{"formula": "La4Pt4MgCd", "sg": "#12", "xc": "GGA-PBEsol", "K_0 [GPa]": 92}
{"formula": "MnNi3Ga2", "sg": "#164", "case": "+0.75% biaxial strain in the (0001) plane", "xc": "LDA", "electronic DOS in a window of about ±0.2 eV centered on the Fermi energy [states/eV per atom]": 0.609, "spin polarisation near the Fermi level [%]": -26.52, "maximum atom-resolved spin moment [μ_B]": 3.365}
{"formula": "HgCd3Se2Te2", "sg": "#35", "xc": "PBEsol+D3", "V/N [A^3/atom]": 29.3}
{"formula": "Cd4Zn2Se3STe2", "sg": "#5", "xc": "GGA-PBEsol", "lowest ω_opt(Γ) (< 0 if imaginary) [cm-1]": 37.79}
{"formula": "NiC2N2S2", "sg": "#12", "xc": "r2SCANh", "total magnetic moment per atom [μ_B/atom]": 0.29}
{"formula": "Ca2Pt2Cd", "sg": "#71", "xc": "WC", "electronic DOS in a window of about ±0.2 eV centered on the Fermi energy [states/eV per atom]": 0.409}
{"formula": "rhombohedral graphite (C)", "sg": "R-3m", "case": "-3.6% biaxial strain in the (0001) plane", "xc": "GFN1-xTB (tight binding)", "E_strain [meV/atom]": 115.4, "average in-plane stress (tensile positive) [GPa]": -64.69}
{"formula": "Pd3In", "sg": "#194", "xc": "PET-MAD-S 1.6 (machine-learned potential)", "remark": "without LO-TO splitting", "ω_max(Γ) [cm-1]": 207}
{"formula": "CrB-type vanadium monoboride", "case": "-2.4% uniaxial strain along [010], other dimensions held", "xc": "PET-OMAD-S (machine-learned potential)", "lowest ω_opt(Γ) (< 0 if imaginary) [cm-1]": 289.1}
{"formula": "InAl3B2As6", "sg": "P3m1", "xc": "r²SCAN", "remark": "without LO-TO splitting", "ω_max(Γ) [cm-1]": 625}
{"formula": "CdLa3O", "sg": "Pm-3m", "case": "-1% uniaxial strain along [110]", "xc": "HSE06", "V/N [A^3/atom]": 26.2}
{"formula": "Sr2FeH6", "sg": "Fm-3m", "xc": "GGA-PBEsol", "m_e* [m0]": 1.08}
{"formula": "ScAl5N6", "sg": "#157", "xc": "GGA-PBEsol", "isotropic shear modulus μ (Hill approximation) [GPa]": 95.79, "Young's modulus (Voigt–Reuss–Hill average) [GPa]": 245.9, "elastic stiffness c11 [GPa]": 331.7, "elastic stiffness c12 [GPa]": 145.1, "elastic stiffness c13 [GPa]": 121.5}
{"formula": "cadmium indium selenide", "sg": "#111", "lab value": "smallest direct gap = 1.73 eV (α, absorption edge)", "xc": "LDA", "computed E_g (direct) [eV]": 0.724}
{"formula": "stannous sulfide", "sg": "#62", "case": "+2.4% uniaxial strain along [001]", "lab value": "unstrained SnS (Pnma): volume = 24.31 Å³/atom (diffraction)", "xc": "r²SCAN", "remark": "doubtful: it relaxed to a cell whose proportions differ from the given one's by over 8%", "V/N [A^3/atom]": 25.8}
{"formula": "ZnIn3PTe4", "sg": "#1", "xc": "HSE06", "computed band gap E_g [eV]": 1.59}
{"formula": "Cd2SnSiN4", "sg": "#82", "xc": "GGA-PBEsol", "m_e* [m0]": 0.13}
{"formula": "Cu6Si2N", "sg": "#225", "xc": "PET-OMAD-S (machine-learned potential)", "remark": "without LO-TO splitting", "ω_max(Γ) [cm-1]": 510}
{"formula": "TlInS", "sg": "Cmcm", "case": "-2.4% biaxial strain in the (001) plane, other dimensions held", "xc": "MVS", "electronic DOS in a window of about ±0.2 eV centered on the Fermi energy [states/eV per atom]": 0.140}
{"formula": "ZnIn", "sg": "#194", "xc": "HSE06", "V/N [A^3/atom]": 21.8}
{"formula": "delafossite YCuO2", "sg": "R-3m", "case": "+2.4% biaxial strain in the (0001) plane", "xc": "GGA-PBEsol", "V/N [A^3/atom]": 15.6}
{"formula": "AuGaSe2", "sg": "#115", "xc": "BEEF-vdW", "lowest ω_opt(Γ) (< 0 if imaginary) [cm-1]": -34.90}
{"formula": "Mn4C5", "sg": "I4/m", "xc": "GGA-PBEsol", "V/N [A^3/atom]": 8.3}
{"formula": "LiGaSeS", "sg": "#24", "case": "+0.75% biaxial strain in the (001) plane", "xc": "r²SCAN", "remark": "doubtful: two programs disagree under PBEsol", "shortest S–neighbor distance in the first coordination shell [angstrom]": 2.297}